Ir3O8W (Immm) / BLYP (remark: doubtful: it includes the strain energy of another functional's geometry) / energy of formation -1.20 eV per atom
CaCsN3O6 (R3) / r2SCAN0+SOC / volume 15.3 Å³ per atom
CuPdRhTi (Pmmm) / r²SCAN (remark: without LO-TO splitting) / top optical phonon 237 cm⁻¹
Ge3Si2 (R-3m) / r²SCAN / density 4.212 g/cm³ / mean distance to the nearest neighbour 2.391 Å / lattice constant a 3.941 Å / lattice constant c 48.20 Å / mean distance from the Ge site to its 4 nearest neighbours 2.421 Å
kesterite Cu2Se4SnZn, +1% biaxial strain in the (001) plane / GGA-PBEsol / computed band gap 0.00 eV [measured: unstrained Cu2Se4SnZn (I-4): band gap = 1.0 eV (direct)]
D019 Ir3W / r²SCAN / resistivity at 300 K 18.2 μΩ cm
Pt5W (P-62m), +1% uniaxial strain along [1-100] / EAM (force field) / energy relative to the unstrained cell 0.703 meV/atom / uniaxial stress, positive in tension 1.396 GPa
BiSbSeTe2 (P2/m) / HSE06+D3(BJ) / volume 29.6 Å³ per atom
BrF3PdRbTl (Pm) / GGA-PBEsol (remark: without LO-TO splitting) / top optical phonon 504 cm⁻¹
AlCdNO (Pmc21) / GGA-PBEsol / energy of formation -1.32 eV per atom
BrMg2N (R-3m) / GGA-PBEsol (remark: doubtful) / hole mass (harmonic mean over directions) 0.549 m_e
Fe5Ga (Cmmm) / HSE / density of states within about 0.2 eV of the Fermi level 0.284 states/eV per atom / spin polarisation near the Fermi level -25.80 % / largest spin moment on one atom 3.077 μB
In2NPSc4Y2 (I4/mmm) / HISS / density of states within about 0.4 eV of the Fermi level 0.443 states/eV per atom / shear modulus (Hill average) 62.28 GPa / Young's modulus (Hill average) 151.6 GPa / highest zone-centre vibration of the computed cell 469.5 cm⁻¹ / Poisson's ratio (Hill average) 0.217 / longitudinal speed of sound in a polycrystal 5.983 km/s
AlN3Sc2 (Pmmm) / GGA-PBEsol / energy of formation -1.74 eV per atom
Sn5GeSi3C (Cm), -1.5% biaxial strain in the (001) plane / HSE12 / computed band gap 0.00 eV
wurtzite CdS, +3% biaxial strain in the (0001) plane / DFT-LDA / computed band gap 0.94 eV [measured: unstrained CdS (P63mc): band gap = 2.42 eV]